Simulation summary

Calculations on (H3O)F (space group Pnma) with r²SCAN+rVV10 yield a cell volume per atom of 7.2 Å^3/atom. Measurements on it find a volume of 8.03 Å³/atom (diffraction).
With r²SCAN+D4, we obtain for SbBr4Cl (space group P-1) a cell volume per atom of 31.9 Å^3/atom.
Calculations on Li2LaRh (space group Fm-3m) with r²SCANh yield a cell volume per atom of 17.8 Å^3/atom.
Calculations on Ruddlesden-Popper Ba₂ZrO₄ with HSE yield a cell volume per atom of 16.8 Å^3/atom. Experimentally, it has a volume of 17.16 Å³/atom (diffraction).